Q: What does SG4 give for Ca2Zr2N5 [P4/mmm]?
A: The cell volume per atom is 15 Å3/atom.

Q: What does GGA-PBEsol give for Cr2InTaO6 [R3]?
A: The cell volume per atom is 11 Å3/atom.

Task: estimate the optB88-vdW result for 1T-hafnium diselenide (uniaxial [0001] strain of -1.5%).
Answer: cell volume per atom 25 Å3/atom

When V2C (Pbcn) is measured, the volume is 10.99 Å³/atom (diffraction).
Q: What does GGA-PBEsol give for divanadium carbide (V2C) [P-3m1]?
A: The cell volume per atom is 11 Å3/atom.

Task: estimate the GGA-PBEsol result for Sc6AgTeSe [P-62m].
Answer: cell volume per atom 21 Å3/atom

Q: What does GGA-PBEsol give for ScB3N4 [Cm]?
A: The cell volume per atom is 8 Å3/atom.

Task: estimate the HSE06 hybrid DFT result for CuAgSb2O4 [P1].
Answer: cell volume per atom 17 Å3/atom

Q: What does GGA-PBEsol give for HfWO5 [C2/m] (uniaxial [001] strain of -0.5%)?
A: The cell volume per atom is 14 Å3/atom.